With r2SCAN, we obtain for Nb₂Ta₅ (space group R3̄m, rhombohedral) a phonon-limited in-plane resistivity ρab at 300 K of 19.51 micro-ohm cm, an e-ph resistivity at 300 K (I ∥ c) of 20.39 micro-ohm cm, an e-ph coupling constant of 1.071 and an electronic MFP λe (T = 300 K) of 2.839 nm.
With MACE-MPA-0 (machine-learned potential), we obtain for W₃HfC₂As₂ (space group P3m1, trigonal) an average volume per atom of 13.6 Å³ per atom.
Calculations on Hf4RhCu (space group P4/mmm) with PBEsol yield a ρ(300 K) of 24.3 micro-ohm cm.
Calculations on In₅P₄Sb (space group R3m, rhombohedral) with mBEEF yield a computed band gap of 0.00 eV.
Calculations on GeS₂ (germanium(IV) sulfide) (space group Pna2₁, orthorhombic) with PBEsol+D3(BJ) yield an average volume per atom of 21.2 Å³ per atom. Experimentally, GeS2 (I-42d) has a volume of 22.88 Å³/atom (diffraction).
Calculations on Ga₃InSb₃As (space group Pmm2, orthorhombic) (ε_[100] = +1.5%, uniaxial) with HSE06 yield a computed direct band gap of 0.275 eV.
Calculations on ZnCaSSe (space group Pmm2, orthorhombic) with PET-OMat-S (machine-learned potential) yield a K0 of 45 GPa.
Calculations on AlIn₃Se₆ (space group R3, rhombohedral) (+0.75% (0001) biaxial strain) with PBEsol (remark: without LO-TO splitting) yield a top zone-centre optical mode of 258 1/cm.
With PBEsol, we obtain for RuTi₆Te₂ (space group P6̄2m, hexagonal) an average volume per atom of 17.3 Å³ per atom.
With LC-ωPBE, we obtain for RbMgAgTe2 (space group I-4m2) (on the lattice of CsMgAgTe2) a computed direct band gap of 6.769 eV.
Calculations on PtW (space group Pmma, orthorhombic) with HSEsol+SOC yield a mean density of states in a window of roughly ±0.2 eV centred on EF of 0.409 states/eV per atom and a Fermi-surface average of vF of 5.326 10⁵ m/s.
With HSE06, we obtain for AlTaZrC (space group P6₃mc, hexagonal) (lattice fixed to that of TiTaAlC) a mean density of states in a window of roughly ±0.2 eV centred on EF of 0.242 states/eV per atom.
Calculations on InPdIr (space group C2/m, monoclinic) with PBEsol yield a ρ(300 K) of 38.9 micro-ohm cm.
Calculations on stannite SnHgCu₂Se₄ (space group I4̄2m, tetragonal) (ε_[110] = +0.5%, uniaxial) with r2SCAN yield an average lateral strain of -0.163 %.
Calculations on Ru₂WMg (space group P4/mmm, tetragonal) with PBEsol yield a wavenumber of the lowest-lying optical phonon at the Brillouin zone centre (negative if imaginary) of 108.3 1/cm, a phonon-limited in-plane resistivity ρab at 300 K of 11.09 micro-ohm cm, an e-ph resistivity at 300 K (I ∥ c) of 34.99 micro-ohm cm, an e-ph coupling constant of 0.376 and an electronic MFP λe (T = 300 K) of 18.88 nm.
Calculations on MgTiO₃ (magnesium metatitanate) (space group Cmc2₁, orthorhombic) with r2SCAN (remark: doubtful) yield an electron effective mass of 2.12 m0.